r²SCAN predicts that Sr2ZnO2Br2 (C2/m) (remark: without LO-TO splitting) has a highest optical phonon frequency at Γ of 696 1/cm.
MACE-MPA-0 (machine-learned potential) gives ScAg3As2O8 (C2/m) an atomic volume of 14.2 Å³ per atom.
HSE06 gives Ni5Au (P4/mmm) a calculated band gap Eg of 0.00 eV.
rVV10 predicts that Mg3Zn3Te5Se (Cm) (remark: without LO-TO splitting) has a highest optical phonon frequency at Γ of 268 1/cm.
r²SCAN predicts that TaNbAsP3 (P1) has a length of lattice vector a of 3.315 Å, a length of lattice vector b of 4.784 Å, a unit-cell parameter c of 6.930 Å, a calculated density of 7.379 g/cm^3, an average nearest-neighbor distance ⟨dNN⟩ of 2.502 Å and an average distance between As and its 6 nearest neighbours of 2.644 Å.
PBEsol predicts that NiCu2Pt (P4/mmm) has a second-order elastic constant C13 of 185.3 GPa, a second-order elastic constant C33 of 263.6 GPa, a second-order elastic constant C44 of 103.7 GPa, a polarization-averaged intraband plasma energy of 6.031 eV, an ab-plane unscreened plasma frequency of 6.378 eV and a ħω_p,c of 5.269 eV.
MS0 gives cubic AuCaBi an atomic volume of 27.2 Å³ per atom. Measurements on AuCaBi (F-43m) find a volume of 26.80 Å³/atom (diffraction).
PBEsol gives Ta2O5 (C2/m) (external pressure of 12 GPa) (remark: without LO-TO splitting) a highest optical phonon frequency at Γ of 1031 1/cm.
LDA gives MgZn2WO6 (R3) a directional harmonic mean hole mass ⟨1/mh*⟩⁻¹ of 1.905 m_0.
PBEsol gives Ga4AlP2Sb3 (R3m) a ΔHf of -0.19 eV per atom.
optB88-vdW predicts that NiCu2Zn (Fm-3m) has a DOS near EF (about ±0.2 eV) of 0.436 states/eV per atom and a Fermi-surface average of vF of 7.355 10⁵ m/s.
GW (G0W0@HSE06) gives TiSi2C3 (P3m1) (on the lattice of TaSi2C3) a calculated band gap Eg of 2.01 eV.
HSE06 predicts that Zr2TaVN4 (P3m1) has a calculated band gap Eg of 0.00 eV.
PBEsol gives Cs2SrZnBi2 (P-4m2) an atomic volume of 40.5 Å³ per atom.
MS-B86bl predicts that brownmillerite Ba2In2O5 has an atomic volume of 17.5 Å³ per atom. In experiments on Ba2In2O5 (Ima2), the volume is 16.97 Å³/atom (diffraction).
HSE06 gives LuNiCuZn (R3m) a calculated band gap Eg of 0.00 eV.